Simulation summary

When RbZnP [P63/mmc] is calculated with r²SCAN+rVV10, the net magnetization is 0.00 μ_B/atom. We ran r2SCAN meta-GGA on ScTa3C4 [Pm-3m] and found that its current spin polarization (I_maj − I_min)/(I_maj + I_min) is 0.0 %, its smallest unscreened plasma frequency for any polarisation direction is 6.36 eV, its intraband plasma frequency maximised over crystal directions is 6.36 eV, its average resistivity–mean free path product is 10.3 10⁻¹⁶ Ω m², its best-axis resistivity scaling figure of merit ρ_0 × λ is 10.3 10⁻¹⁶ Ω m² and its ρ_0λ along the worst transport axis is 10.3 10⁻¹⁶ Ω m². We ran DFT (PBEsol) on IrTe2 (iridium ditelluride) [P-3m1] and found that its average volume per atom is 23.8 A^3/atom. Experiment gives IrTe2 (C2) a volume of 23.77 Å³/atom (100 K, diffraction). When Li4CdSb2 [Pmn21] is calculated with r²SCAN+rVV10, the energy relative to the most stable decomposition products is -6 meV per atom. When CsCu4P2 [R-3m] is calculated with r2SCAN meta-GGA, the average volume per atom is 18.0 A^3/atom. When Ba2ScO3F [I4mm] is calculated with r2SCAN meta-GGA, the average volume per atom is 16.6 A^3/atom. When RbF·H2O [Pnma] is calculated with r2SCAN meta-GGA, the formation enthalpy is -1.80 eV per atom. We ran r²SCAN+rVV10 on Li2TiS3 [C2/c] and found that its ρ_calc is 2.74 g/cc, its energy relative to the most stable decomposition products is 34 meV per atom and its cohesive energy (E_coh) is 4.43 eV per atom.